According to HSE06 with spin-orbit coupling, Zn2Si2SbAs3 in C2 has a minimum direct gap minus fundamental gap from HSE06 with spin-orbit coupling of 0.00 eV and an E_g(HSE06) − E_g(HSE06+SOC) of 0.10 eV.
According to r²SCAN with spin-orbit coupling, chalcopyrite BeSnAs2 in I-42d (temperature: 300, doping: 20) has a conductivity effective mass at an electron concentration of 10²⁰ cm⁻³ and 300 K of 0.38 mₑ, an n-type PF_max (300 K, τ = 10 fs) of 6.7 μW/(cm K²), a best-axis power factor S²σ at optimal electron doping at 300 K for a relaxation time of 10 fs of 9.5 μW/(cm K²), a hole m*_cond at p = 10²⁰ cm⁻³ and 300 K of 0.41 mₑ, a (S²σ)_max for hole doping (CRTA, τ = 10 fs, T = 300 K) of 6.3 μW/(cm K²) and a maximum p-type power factor along the best axis at 300 K (τ = 10 fs) of 6.6 μW/(cm K²).
According to r²SCAN, WTc₂Ru₅ in Amm2, #38 has a volume of 13.9 A^3/atom.
At the LDA level, ScWSi in P-62m shows a magnetization M of 0.00 μB/atom.
According to r²SCAN+rVV10, CuSnPTe in R3m, #160 has a D_calc of 5.57 g/cm3, a formation energy ΔE_cp relative to the most competing phases of 110 meV/atom, a cohesive energy (E_coh) of 3.52 eV atom⁻¹ and an electronic DOS g(E_F) of 0.20 per eV per atom.
When SiS2 (Ibam) is measured, the density is 2020 kg/m³ (298 K) and the cohesive energy is 4.21 eV per atom (heats of formation). According to r²SCAN, tetragonal SiS₂ in I4̄2d, #122 has a D_calc of 2.28 g/cm3, a formation energy ΔE_cp relative to the most competing phases of 22 meV/atom and a cohesive energy (E_coh) of 4.26 eV atom⁻¹.
According to r²SCAN+rVV10, BeB₂C₂ in Pmmn, #59 has a D_calc of 2.34 g/cm3, a formation energy ΔE_cp relative to the most competing phases of 12 meV/atom and a cohesive energy (E_coh) of 6.53 eV atom⁻¹.
According to r²SCAN, KNaLaNbO5 in P4/nmm has a depth of the in-gap state of the self-trapped hole of 2.63 eV and a STH binding energy of 0.965 eV.
At the r²SCAN+rVV10 level, CuHg2GaTe4 in Pmn21 shows a ΔH_f of -0.23 eV atom⁻¹.
According to r²SCAN+rVV10, a (100) slab of Hf₅O₂ in C2/c, #15 has a work function Φ of 3.54 eV.
According to PBEsol, Zr₁₀Al₃Sb₃ in P6̄2m, #189 has a shear modulus G of 61 GPa and an elastic modulus (E) of 156 GPa.
According to r²SCAN, a (010) slab of gamma-MnP₄ (non-spin-polarized) has a surface energy σ of 1.55 J/m2.
According to r²SCAN, a (010) slab of ordered Ta₀.₅Nb₀.₅ in Cmmm, #65 has a surface energy σ of 2.38 J/m2.
According to HSE06, as a correction to r²SCAN+rVV10, the (100) surface of RuIn3 in P42/mnm has an ionization potential from the HSE06 hybrid functional of 4.08 eV and an EA (HSE06) of 3.63 eV.
According to r²SCAN, Er₂Cu₁₁Ga₆ in R3̄m, #166 has a shear modulus G of 51 GPa and an elastic modulus (E) of 134 GPa.
At the r²SCAN level, FeNiSi in Pnma shows a magnetization M of 0.00 μB/atom.
At the r²SCAN+rVV10 level, a (201) slab of In₃SbS₆ in P2₁/m, #11 shows a surface energy σ of 0.30 J/m2.
According to RPBE, a (103) slab of In₂SbTe₃ in Immm, #71 has a work function Φ of 4.30 eV.
At the rev-vdW-DF2 level, HgGa₂S₂ in R3̄m, #166 shows a magnetization M of 0.00 μB/atom.
According to r²SCAN+rVV10, the (10-1) surface of Ir4Si5 in P21/m has a work function Φ of 4.74 eV.
At the r²SCAN level, Zr₂TcTl in Fm3̄m, #225 shows a ΔH_f of -0.12 eV atom⁻¹.
According to PBEsol-1/2, Ag2HgSiTe4 in I-42m has an electronic gap at the PBEsol-1/2 level of 0.82 eV.
In experiments on Ga2Te5 (I4/m), the smallest direct gap is 1.36 eV (film, optical absorption corrected for scattering). According to HSE06, Ga₂Te₅ in I4/m, #87 has a theoretical electronic band gap of 1.63 eV.
According to G0W0 with the Bethe-Salpeter equation (from r²SCAN), post-perovskite CaPtO₃ has a lowest direct excitonic transition energy from G₀W₀ and the Bethe–Salpeter equation of 2.48 eV and a theoretical exciton binding energy included in the optical gap of 0.71 eV.